{"compound": "CdHg2Zn2Te5 (cadmium mercury zinc telluride)", "space_group": "No. 44", "system": "+0.75% strain applied along the [100] axis", "method": "PBEsol", "V/N [Å³/atom]": 31.8}
{"compound": "beta′-AgZn", "space_group": "Pm-3m", "system": "-2% biaxial strain in the (001) plane", "method": "PBEsol", "near-Fermi-level density of states (DOS, window half-width ≈ 0.2 eV) [states/eV per atom]": 0.243, "mean Fermi velocity ⟨v_F⟩ [10⁵ m/s]": 14.13}
{"compound": "CaF2-type cobalt disilicide", "system": "P = 4 GPa", "method": "GFN1-xTB (tight binding)", "relative enthalpy ΔH vs. the P-3m1 polymorph [meV/atom]": -184.7}
{"compound": "Hf-Pd-Pb compound HfPdPb", "space_group": "No. 63", "system": "P = 10 GPa", "method": "PBE", "D_calc [g/cc]": 14.45, "avg. NN distance r_NN [angstrom]": 2.795, "average distance from the Pb site to its 9 nearest neighbors [angstrom]": 2.935}
{"compound": "L10 NiFe", "space_group": "No. 123", "method": "r2SCAN", "near-Fermi-level density of states (DOS, window half-width ≈ 0.2 eV) [states/eV per atom]": 0.545, "mean Fermi velocity ⟨v_F⟩ [10⁵ m/s]": 5.677, "electron spin polarization in an energy window around E_F [%]": -52.38, "maximum local spin moment [Bohr magnetons]": 2.870, "lab value": "Fe0.5Ni0.5 (alloy, Fm-3m): ordered moment = 2.6 μB (for Fe, neutron diffraction and magnetometry)"}
{"compound": "Co2PtSi6", "space_group": "P-3m1", "method": "PBE", "remark": "doubtful: it includes the strain energy of another functional's geometry", "ΔH_f [eV atom⁻¹]": -0.40}
{"compound": "CdPtH6 (cadmium platinum hydride)", "space_group": "No. 148", "system": "P = 3 GPa", "method": "PBEsol", "average electron effective mass [m_0]": 0.40}
{"compound": "tungsten mononitride", "space_group": "No. 194", "method": "AM05", "near-Fermi-level density of states (DOS, window half-width ≈ 0.2 eV) [states/eV per atom]": 0.409, "mean Fermi velocity ⟨v_F⟩ [10⁵ m/s]": 7.906}
{"compound": "In2AlAs2Sb", "space_group": "No. 44", "system": "+1.2% strain applied along the [001] axis", "method": "r2SCAN", "V/N [Å³/atom]": 28.8}
{"compound": "Sn2GeSiO8", "space_group": "No. 10", "system": "+2.25% (001) biaxial strain", "method": "PBE", "average electron effective mass [m_0]": 0.19}
{"compound": "Au2O2Se", "space_group": "No. 139", "system": "lattice parameters set to Bi2O2Se values", "method": "PBEsol", "remark": "doubtful", "near-Fermi-level density of states (DOS, window half-width ≈ 0.2 eV) [states/eV per atom]": 0.597}
{"compound": "HfSiC2", "space_group": "R3m", "method": "PBE", "V/N [Å³/atom]": 13.4}
{"compound": "Si2CGe", "space_group": "P3m1", "system": "at 16 GPa", "method": "LDA", "theoretical band gap [eV]": 0.00}
{"compound": "ScLu2AlO6 (scandium lutetium aluminum oxide)", "space_group": "No. 146", "method": "HSE06", "theoretical band gap [eV]": 6.46}
{"compound": "wurtzite magnesium telluride", "space_group": "No. 186", "system": "+1% (0001) biaxial strain", "method": "GW (G0W0 from PBE)", "theoretical direct band gap [eV]": 3.438, "lab value": "unstrained MgTe (β, wurtzite, P63mc): band gap = 3.49 eV (direct)"}
{"compound": "SnSi7 (tin silicide)", "space_group": "No. 160", "system": "-1% (0001) biaxial strain", "method": "PBE", "V/N [Å³/atom]": 21.8}
{"compound": "AgIn2", "space_group": "Fm-3m", "method": "LDA", "near-Fermi-level density of states (DOS, window half-width ≈ 0.2 eV) [states/eV per atom]": 0.343, "mean Fermi velocity ⟨v_F⟩ [10⁵ m/s]": 12.77}
{"compound": "C15 ZrZn2", "method": "rev-vdW-DF2", "V/N [Å³/atom]": 16.3, "lab value": "volume = 16.86 Å³/atom (diffraction)"}
{"compound": "ScInN2", "space_group": "P4/mmm", "system": "+1% uniaxial strain along [001], other dimensions held", "method": "PBE", "theoretical band gap [eV]": 0.73}
{"compound": "vanadium difluoride", "space_group": "No. 136", "system": "+0.5% (001) biaxial strain", "method": "MACE-MPA-0 (machine-learned potential)", "softest optical mode frequency at q = 0 (negative if unstable) [cm⁻¹]": 72.21}
{"compound": "Mg3ZnO4 (magnesium zinc oxide)", "space_group": "No. 123", "system": "P = 10 GPa", "method": "rigid-ion Morse (force field)", "remark": "without LO-TO splitting", "maximum zone-center phonon frequency (no LO-TO splitting) [cm⁻¹]": 704}
{"compound": "MgZn4O5 (magnesium zinc oxide)", "space_group": "No. 44", "method": "PET-MAD-S 1.6 (machine-learned potential)", "V/N [Å³/atom]": 11.8}
{"compound": "Hf3Zr4Sn", "space_group": "Pmm2", "system": "+1.5% uniaxial strain along [001]", "method": "PBE", "near-Fermi-level density of states (DOS, window half-width ≈ 0.2 eV) [states/eV per atom]": 0.977, "E_strained − E_unstrained [meV/atom]": 1.744, "stress along the uniaxial loading direction (positive for tension) [GPa]": 1.629}
{"compound": "MnCo3", "space_group": "C2/m", "method": "PBE", "near-Fermi-level density of states (DOS, window half-width ≈ 0.2 eV) [states/eV per atom]": 1.611, "mean Fermi velocity ⟨v_F⟩ [10⁵ m/s]": 1.919, "electron spin polarization in an energy window around E_F [%]": 7.44, "maximum local spin moment [Bohr magnetons]": 1.859, "lab value": "Co0.75Mn0.25 (alloy, Fm-3m): ordered moment = 0.6 μB (for Co, average moment)"}